## C15b Cu4MgSn
PBEsol results
a-axis lattice constant: 6.980 Å
experimental value: a = 7.042 Å